[r2SCAN with independent particles and HSE06's gap] Ga₄Se₅Zn (space group P3̄m1): polarization anisotropy of the absorption onset = 1.44 eV, independent-particle electronic dielectric constant = 7.20, theoretical maximum solar cell efficiency for a film 500 nm thick = 21.9 %, abs. coeff. (589 nm) = 1.42 per μm
[r2SCAN with independent particles and r2SCANh's gap] MoO₆TiZn (space group R3), gap: own, wavelength: 532, thickness: 500: polarization anisotropy of the absorption onset = 0.02 eV, abs. coeff. (532 nm) = 0.00 per μm, theoretical maximum solar cell efficiency for a film 500 nm thick = 0.0 %, independent-particle electronic dielectric constant = 5.17, Abbe number Vd = 18.2
[r2SCAN with independent particles and HSE06's gap] TlI3 (space group P-3c1), gap: HSE06, wavelength: 589, thickness: 500: polarization anisotropy of the absorption onset = 0.04 eV, abs. coeff. (589 nm) = 2.07 per μm, theoretical maximum solar cell efficiency for a film 500 nm thick = 20.6 %, independent-particle electronic dielectric constant = 7.52
[r2SCAN with independent particles and G0W0's gap] As₂CoFe₂P₄ (space group P1̄), gap: G0W0, wavelength: 248, thickness: 500: polarization anisotropy of the absorption onset = 0.03 eV, abs. coeff. (248 nm) = 161.29 per μm, theoretical maximum solar cell efficiency for a film 500 nm thick = 19.5 %, independent-particle electronic dielectric constant = 21.17
[r2SCAN+rVV10 with independent particles and HSE06's gap] Cu₃Li₃S₂Se (space group Cmcm): polarization anisotropy of the absorption onset = 1.74 eV, independent-particle electronic dielectric constant = 6.90, theoretical maximum solar cell efficiency for a film 500 nm thick = 22.0 %, abs. coeff. (589 nm) = 2.56 per μm
[r2SCAN with independent particles and HSE06's gap] NaReO4 (space group I41/a), gap: HSE06, wavelength: 470, thickness: 500: polarization anisotropy of the absorption onset = 0.02 eV, abs. coeff. (470 nm) = 0.00 per μm, theoretical maximum solar cell efficiency for a film 500 nm thick = 0.0 %, independent-particle electronic dielectric constant = 3.73, Abbe number Vd = 29.4
[r2SCAN+rVV10 with independent particles and HSE06's gap] LiMg6Ga2AlTe9 (space group C222): polarization anisotropy of the absorption onset = 0.92 eV, independent-particle electronic dielectric constant = 7.36, theoretical maximum solar cell efficiency for a film 500 nm thick = 25.1 %, abs. coeff. (589 nm) = 4.01 per μm
[r2SCAN with independent particles and HSE06's gap] 3C-CSi (space group F4̄3m), gap: HSE06, wavelength: 589, thickness: 500: polarization anisotropy of the absorption onset = 0.00 eV, abs. coeff. (589 nm) = 0.00 per μm, theoretical maximum solar cell efficiency for a film 500 nm thick = 0.0 %, independent-particle electronic dielectric constant = 6.11; vs expt.: electronic permittivity = 6.38 (3C, infrared transmission)
[r2SCAN with independent particles and HSE06's gap] CuSSbTe (space group P3m1): polarization anisotropy of the absorption onset = 0.15 eV, independent-particle electronic dielectric constant = 20.32, theoretical maximum solar cell efficiency for a film 30 nm thick = 22.3 %, abs. coeff. (589 nm) = 90.02 per μm
[r2SCAN with independent particles and HSE06's gap] GeSe2 (space group P42/nmc): polarization anisotropy of the absorption onset = 0.50 eV, independent-particle electronic dielectric constant = 7.57, theoretical maximum solar cell efficiency for a film 500 nm thick = 25.2 %, abs. coeff. (589 nm) = 3.82 per μm
[r2SCAN with independent particles and r2SCANh's gap] InGa2N3 (space group Cc), gap: own, wavelength: 1550, thickness: 500: polarization anisotropy of the absorption onset = 0.04 eV, abs. coeff. (1550 nm) = 0.00 per μm, theoretical maximum solar cell efficiency for a film 500 nm thick = 24.9 %, independent-particle electronic dielectric constant = 5.71; vs expt.: InGa2N3 (alloy, P63mc): electronic permittivity = 5.48 (film, NIR-UV spectroscopic ellipsometry)
[r2SCAN+U with independent particles and r2SCAN+U's gap] double perovskite Ca₂FeO₆Os (space group P2₁/c): polarization anisotropy of the absorption onset = 0.02 eV, independent-particle electronic dielectric constant = 6.68, abs. coeff. (589 nm) = 15.36 per μm, theoretical maximum solar cell efficiency for a film 50 nm thick = 12.1 %
[r2SCAN with independent particles and HSE06's gap] GaN₃ (space group I4/mcm): polarization anisotropy of the absorption onset = 0.53 eV, independent-particle electronic dielectric constant = 5.85, theoretical maximum solar cell efficiency for a film 500 nm thick = 12.5 %, abs. coeff. (589 nm) = 2.44 per μm
[r2SCAN with independent particles and r2SCANh's gap] La₂O₉Ti₃ (space group P2₁/m), gap: own, wavelength: 589, thickness: 500: polarization anisotropy of the absorption onset = 0.02 eV, abs. coeff. (589 nm) = 0.00 per μm, theoretical maximum solar cell efficiency for a film 500 nm thick = 0.3 %, independent-particle electronic dielectric constant = 5.24, Abbe number Vd = 18.3
[r2SCAN+rVV10 with independent particles and HSE06's gap] AlGaMg₃Te₄ (space group I4̄m2): polarization anisotropy of the absorption onset = 0.87 eV, independent-particle electronic dielectric constant = 6.70, theoretical maximum solar cell efficiency for a film 500 nm thick = 11.6 %, abs. coeff. (589 nm) = 2.10 per μm
[r2SCAN+U with independent particles and r2SCAN+U's gap] GeO₉V₃ (space group Cc): polarization anisotropy of the absorption onset = 0.15 eV, independent-particle electronic dielectric constant = 5.81, abs. coeff. (589 nm) = 4.90 per μm, theoretical maximum solar cell efficiency for a film 30 nm thick = 6.9 %
[r2SCAN with independent particles and HSE06's gap] RbTe2O6 (space group R-3m), gap: HSE06, wavelength: 589, thickness: 500: polarization anisotropy of the absorption onset = 0.52 eV, abs. coeff. (589 nm) = 9.83 per μm, theoretical maximum solar cell efficiency for a film 500 nm thick = 28.1 %, independent-particle electronic dielectric constant = 4.99
[r2SCAN with independent particles and HSE06's gap] CaIn₂O₄ (space group Fd3̄m), gap: HSE06, wavelength: 589, thickness: 500: polarization anisotropy of the absorption onset = 0.00 eV, abs. coeff. (589 nm) = 0.00 per μm, theoretical maximum solar cell efficiency for a film 500 nm thick = 0.0 %, independent-particle electronic dielectric constant = 3.53, Abbe number Vd = 32.3
[r2SCAN with independent particles and HSE06's gap] Ca2AgO3 (space group P-1), gap: HSE06, wavelength: 589, thickness: 30: polarization anisotropy of the absorption onset = 1.06 eV, abs. coeff. (589 nm) = 53.99 per μm, theoretical maximum solar cell efficiency for a film 30 nm thick = 15.8 %, independent-particle electronic dielectric constant = 5.78
[r2SCAN with independent particles and r2SCANh's gap] N₄O₈Ta₄TiZr (space group P1̄), gap: own, wavelength: 589, thickness: 500: polarization anisotropy of the absorption onset = 0.07 eV, abs. coeff. (589 nm) = 0.00 per μm, theoretical maximum solar cell efficiency for a film 500 nm thick = 0.8 %, independent-particle electronic dielectric constant = 6.59, Abbe number Vd = 17.7
[r2SCAN with independent particles and G0W0's gap] GaPt₂S₂Sb (space group P2₁), gap: G0W0, wavelength: 248, thickness: 500: polarization anisotropy of the absorption onset = 0.12 eV, abs. coeff. (248 nm) = 120.35 per μm, theoretical maximum solar cell efficiency for a film 500 nm thick = 7.6 %, independent-particle electronic dielectric constant = 17.02
[r2SCAN with independent particles and HSE06's gap] CuNb2HS4 (space group Pmma): polarization anisotropy of the absorption onset = 0.20 eV, independent-particle electronic dielectric constant = 12.54, theoretical maximum solar cell efficiency for a film 30 nm thick = 6.5 %, abs. coeff. (589 nm) = 6.96 per μm
[r2SCAN with independent particles and HSE06's gap] Ga₈In₄Li₆S₅Se₁₂Zn₂ (space group P3̄m1): polarization anisotropy of the absorption onset = 1.32 eV, independent-particle electronic dielectric constant = 6.62, theoretical maximum solar cell efficiency for a film 500 nm thick = 22.7 %, abs. coeff. (589 nm) = 1.30 per μm
[r2SCAN with independent particles and HSE06's gap] Mo₃S₁₆Te₆W₈ (space group P321): polarization anisotropy of the absorption onset = 0.86 eV, independent-particle electronic dielectric constant = 12.58, theoretical maximum solar cell efficiency for a film 500 nm thick = 28.1 %, abs. coeff. (589 nm) = 8.55 per μm